Simulation summary

Task: estimate the optB86b-vdW result for ScHfRuCo [F-43m].
Answer: calculated bandgap energy 0.00 eV

Task: estimate the HSEsol result for the Ca$_2$Pd$_6$As$_3$ (10-10) surface [P-62m] (18.9 Å thick film).
Answer: calculated bandgap energy 0.00 eV

Q: What does r²SCAN+SOC give for TaMo$_8$ [I4/mmm]?
A: The calculated bandgap energy is 0.00 eV.

Task: estimate the HSE06+D3 result for a 2D slab of Sb$_2$STe$_2$ [R-3m] (2L).
Answer: calculated bandgap energy 0.84 eV

Task: estimate the r²SCAN+D3(BJ) result for RhAuGa$_3$ [C2/m].
Answer: calculated bandgap energy 0.00 eV

Q: What does r2SCAN meta-GGA give for the K$_5$AuCl$_4$ (1 0 0) surface [C2/m] (12.9 Å thick film)?
A: The calculated bandgap energy is 3.21 eV.

Task: estimate the HSE06 hybrid DFT result for a (100)-cut slab of ScPd$_5$Ag$_2$ (~8 Å slab cut parallel to {110} of the tetragonal parent structure, with Zn occupying the outermost Ag sites).
Answer: calculated bandgap energy 0.00 eV

Q: What does r2SCAN meta-GGA give for the Y$_3$BiTe$_2$ (1 0 0) surface [C2/m] (12.3 Å thick film)?
A: The calculated bandgap energy is 0.00 eV.

Q: What does r²SCAN+SOC give for the Zr$_2$TaMoC$_4$ (11-20) surface [R3m] (8.0 Å thick film)?
A: The calculated bandgap energy is 0.00 eV.

Task: estimate the DFT (PBEsol) result for the Ag$_2$ZnSiO$_4$ (1 0 0) surface [I-4] (9.9 Å thick film).
Answer: calculated bandgap energy 0.65 eV

Task: estimate the HSE06 hybrid DFT result for the AuCoS$_2$ (10-10) surface [R-3m] (3.8 Å thick film).
Answer: calculated bandgap energy 0.00 eV

Q: What does r²SCANh give for LaH$_2$Cl [C2/m]?
A: The calculated bandgap energy is 3.28 eV.

Task: estimate the OFR2 result for Mn$_{10}$FeOs [P1].
Answer: calculated bandgap energy 0.00 eV

Task: estimate the HSE06 hybrid DFT result for ordered Ta$_{1.5}$Nb$_{0.5}$SnO$_6$ [P1].
Answer: calculated bandgap energy 2.91 eV

Task: estimate the r²SCAN+SOC result for the La$_3$ZnIn$_2$ (11-20) surface [P-3m1] (8.1 Å thick film).
Answer: calculated bandgap energy 0.00 eV

Task: estimate the HSE06 hybrid DFT result for a (100)-cut slab of BaCuSF (~8 Å thick).
Answer: calculated bandgap energy 2.89 eV

Task: estimate the DFT (PBEsol) result for the β-NaFeO2-type ZnGeN$_2$ (0 1 0) surface (16.0 Å thick film).
Answer: calculated bandgap energy 1.62 eV
Experimentally, bulk ZnGeN2 (beta-NaFeO2-type orthorhombic, Pna21) has a band gap of 3.4 eV (powder, UV-vis diffuse reflectance).

Task: estimate the mBEEF result for Ba2InO4 [I4/mmm].
Answer: calculated bandgap energy 0.00 eV

Task: estimate the DFT-LDA result for Y$_6$CSe$_3$S$_2$ [C2/m].
Answer: calculated bandgap energy 0.00 eV

Q: What does DFT (PBEsol) give for the (11-20) surface of NaLuSe2 [R-3m] (4.0 Å film)?
A: The calculated bandgap energy is 2.57 eV.

Task: estimate the DFT-LDA result for the AlB2-type VB$_2$ (10-11) surface (7.8 Å thick film).
Answer: calculated bandgap energy 0.00 eV
Experiment gives bulk VB2 (P6/mmm) a band gap of 0 eV (a metal, no gap).

Task: estimate the HISS result for GaSF [R3m].
Answer: calculated bandgap energy 5.18 eV

Task: estimate the HISS result for Zr$_3$Pt$_4$Si$_4$ [Immm].
Answer: calculated bandgap energy 0.00 eV

Task: estimate the r2SCAN meta-GGA result for the (010) surface of CaNb2O6 [C2/m] (3.8 Å film).
Answer: calculated bandgap energy 3.84 eV

Q: What does HSE06 hybrid DFT give for the wolframite-type GaTaO$_4$ (0 1 0) surface [P2/c] (5.6 Å thick film) (remark: doubtful: the cells may differ in a second way, such as a distortion that only some of them made, so their differences needn't come from the stated change)?
A: The calculated bandgap energy is 5.34 eV.
Experiment gives bulk GaTaO4 (P2/c) a band gap of 4.61 eV (powder, diffuse reflectance).

Q: What does HSE06 hybrid DFT give for the ordered GeS$_{0.5}$Te$_{0.5}$ (1 1 0) surface [P2$_1$/m] (9.9 Å thick film)?
A: The calculated bandgap energy is 1.20 eV.

Task: estimate the rVV10 result for InS [R-3m].
Answer: calculated bandgap energy 0.33 eV
Experiment gives InS (orthorhombic, Pnnm) a band gap of 2.11 eV (single crystal, 10 K, optical absorption).

Q: What does r²SCAN+SOC give for the (10-10) surface of Rb2NaIrBr6 [P-3m1] (19.1 Å film)?
A: The calculated bandgap energy is 1.88 eV.

Task: estimate the r²SCAN+D3(BJ) result for Be$_3$Se$_2$S [C2/m].
Answer: calculated bandgap energy 3.67 eV

Task: estimate the HSE06 hybrid DFT result for the (11-20) surface of Cd2Zn2S3Se [R3m] (8.0 Å film).
Answer: calculated bandgap energy 2.80 eV

Q: What does HSE06 hybrid DFT give for the (101) surface of Ti2TaCo3 [P4/mmm] (8.2 Å film)?
A: The calculated bandgap energy is 0.00 eV.

Task: estimate the r2SCAN meta-GGA result for the (0 1 0) surface of paolovite (Pd$_2$Sn) (6.5 Å thick film).
Answer: calculated bandgap energy 0.00 eV
Measurements on bulk Pd2Sn (C37, Pnma) find a band gap of 0 eV (a metal, no gap).